First-principles data

Experiment gives unstrained TaTe2 (C2/m) a volume of 26.32 Å³/atom (diffraction). rev-vdW-DF2 predicts that 1T'-TaTe2 (C2/m) (-3% biaxial strain in the (100) plane) has a volume of 25.5 Å³/atom.